Crystal & Symmetry & Theory & Volume [Å³ per atom] & experimental value \\
\hline
Ag$_3$AsSe$_4$ & Pmn2$_1$ & r2SCAN & 25.3 & - \\
cesium potassium cadmium fluoride (CsK$_2$CdF$_5$) & Immm & HSE06 & 20.0 & - \\
stannite-type Zn$_2$CuGaS$_4$ & - & HSE06 & 19.4 & volume 19.03 Å³/atom (299 K, diffraction) \\
CuAg3Hf2P4 & Cm & PET-OMat-S (machine-learned potential) & 18.0 & - \\